Q: What does PBEsol give for a (100) slab of Cu3Ti-type Cu3Sn (6.4 Å film)?
A: The work function φ is 4.66 eV.

Task: estimate the PBEsol result for a neutral Nb-on-Ti antisite defect in cubic TiNbCo4 in F-43m, No. 216 (24-atom cell).
Answer: mean outward displacement of first-shell atoms from the defect site 0.010 angstrom and largest displacement of a host atom 0.023 angstrom

Q: What does LDA give for a (11-20) slab of rhombohedral Zn2AsBr in R3m, No. 160 (8.1 Å film)?
A: The calculated energy gap is 1.14 eV.

Q: What does PBE+D3(BJ) give for an isolated sheet of rhombohedral LaYGeI2 in R3m, No. 160 (1 layer)?
A: The mean nearest-neighbour (NN) spacing is 3.060 angstrom, the thickness between the outermost atoms is 7.316 angstrom and the a is 4.311 angstrom.

Task: estimate the PBE result for Sn2GeC3N8 in Pm.
Answer: calculated energy gap 0.69 eV

Task: estimate the PBE+D3(BJ) result for an isolated sheet of tetragonal Ca2CuO2Br2 in I4/mmm, No. 139 (2 layers).
Answer: cleaving energy 0.35 J/m2

Task: estimate the PBE result for tetragonal V2N in I4_1/amd, No. 141.
Answer: volume 10.8 Å3/atom

Q: What does PBEsol give for an isolated sheet of MgZnBrCl3?
A: The E_vac − E_CBM is 3.33 eV.

Q: What does PBE give for the (001) surface of ε-Ti2N in P42/mnm (9.1 Å film)?
A: The mean nearest-neighbour (NN) spacing is 2.019 angstrom, the distance between the top and bottom atomic planes of the slab is 7.497 angstrom and the shortest interatomic distance is 1.913 angstrom.

Q: What does PW91 give for a (110) slab of InSb (4.7 Å film)?
A: The valence band maximum below the vacuum level is 4.67 eV.
Experiment gives the (110) surface of InSb (F-43m) an ionisation energy of 4.84 eV (single crystal, (110) face, 1x1 surface).

Task: estimate the HSE06@PBE result for a (110) slab of c-BN (11.5 Å film).
Answer: valence band maximum below the vacuum level 7.59 eV

Task: estimate the PBEsol result for orthorhombic YAlSc8N10 in Cmmm, No. 65.
Answer: average nearest-neighbor distance around Al (CN = 6) 2.211 angstrom

Task: estimate the PET-OMAD-S (machine-learned potential) result for monoclinic AlP in C2/m, No. 12.
Answer: volume 21.0 Å3/atom

Q: What does PBE0@PBE give for a (110) slab of cubic CdF2 (3.8 Å film)?
A: The calculated energy gap is 6.17 eV.
When bulk CdF2 (Fm-3m) is measured, the band gap is 8.0 eV (approximate value).

Q: What does PET-OMAD-S (machine-learned potential) give for tetragonal TiSb2 in I4/mcm, No. 140?
A: The volume is 21.0 Å3/atom.
In experiments on it, the volume is 21.42 Å³/atom (293 K, diffraction).

Task: estimate the PET-MAD-S 1.6 (machine-learned potential) result for hexagonal Na3Bi in P6_3/mmc, No. 194.
Answer: volume 29.1 Å3/atom

Q: What does r2SCAN give for rhombohedral ZnInAlO4 in R3m, No. 160?
A: The calculated smallest direct gap is 2.419 eV.

Q: What does PBE0@PBE give for an isolated sheet of monoclinic SnGeSSe in P2_1/m, No. 11 (2 layers)?
A: The valence band maximum below the vacuum level is 5.21 eV.

Task: estimate the PBE result for cubic In4As3P in P-43m, No. 215 (remark: doubtful).
Answer: Debye temperature Θ_D from the average sound velocity 213.4 K

Task: estimate the r2SCAN result for tetragonal RuNiAl2 in P4/mmm, No. 123.
Answer: average DOS within approximately ±0.4 eV of the Fermi level 0.337 states/eV per atom

Q: What does MACE-MPA-0 (machine-learned potential) give for orthorhombic Cu2Ag2SO in Cmm2, No. 35?
A: The volume is 19.4 Å3/atom.

Q: What does LAK give for Cr substituting for Mo in WMoO6 in P4mm (1 in 4) (remark: doubtful)?
A: The calculated largest energy gap near the Fermi level is 0.212 eV.

Q: What does rev-vdW-DF2 give for orthorhombic RuIr in Pmmn, No. 59 (remark: doubtful: it includes the strain energy of another functional's geometry)?
A: The formation energy is -0.03 eV per atom.

Task: estimate the PBEsol result for a (001) thin film of Mg2Zn (about 14 Å thick).
Answer: average DOS within approximately ±0.2 eV of the Fermi level 0.362 states/eV per atom

Q: What does PBEsol give for a (010) thin film of TiRuO4 (about 13 Å thick ({110} on the underlying tetragonal axes), with Se for the outermost O)?
A: The mean nearest-neighbour (NN) spacing is 1.940 angstrom, the thickness between the outermost atoms is 14.11 angstrom and the nearest-neighbour distance from a substitution site to the rest of the slab is 2.347 angstrom.

Q: What does LDA give for a (111) slab of cubic IrSn2 in Fm-3m, No. 225 (3.7 Å film)?
A: The calculated energy gap is 0.00 eV.
In experiments on bulk IrSn2 (Fm-3m), the band gap is 0 eV (a metal, no gap).

Q: What does PBE+D3(BJ) give for monoclinic HfTiSe4 in C2/m, No. 12?
A: The a is 24.68 angstrom, the b lattice parameter is 3.602 angstrom, the length of lattice vector c is 6.235 angstrom, the D_calc is 6.714 g/cm3, the mean nearest-neighbour (NN) spacing is 2.582 angstrom and the ∠(a, c) of the conventional cell is 104.6 degrees.

Q: What does MACE-MPA-0 (machine-learned potential) give for PdPtSi2 in Pmn21?
A: The modulus of rigidity (Hill average) is 64.80 GPa, the Young's modulus (Voigt–Reuss–Hill average) is 171.9 GPa, the polycrystalline Poisson's ratio ν (Hill average) is 0.327, the v_L (polycrystal) is 5.036 km/s, the transverse sound velocity v_t of the polycrystalline aggregate is 2.554 km/s and the Debye temperature Θ_D from the average sound velocity is 346.0 K.

Q: What does PBEsol give for an isolated sheet of Al2TeSe?
A: The calculated energy gap is 1.80 eV.

Q: What does r2SCAN give for the (100) surface of SnGe4 in C2/m (12.1 Å film, hydrogen-capped) (remark: doubtful: it includes the strain energy of another functional's geometry)?
A: The surface energy referenced to the bulk and molecular H2 is 0.373 J/m2.

Q: What does PBEsol give for bct Si in I4/mmm, No. 139?
A: The volume is 21.4 Å3/atom.
Measurements on Si (Fd-3m) find a volume of 20.02 Å³/atom (diffraction).

Q: What does HSE06@PBE give for a (100) slab of orthorhombic Ga2S2Se in Imm2, No. 44 (5.6 Å film)?
A: The E_vac − E_CBM is 3.96 eV.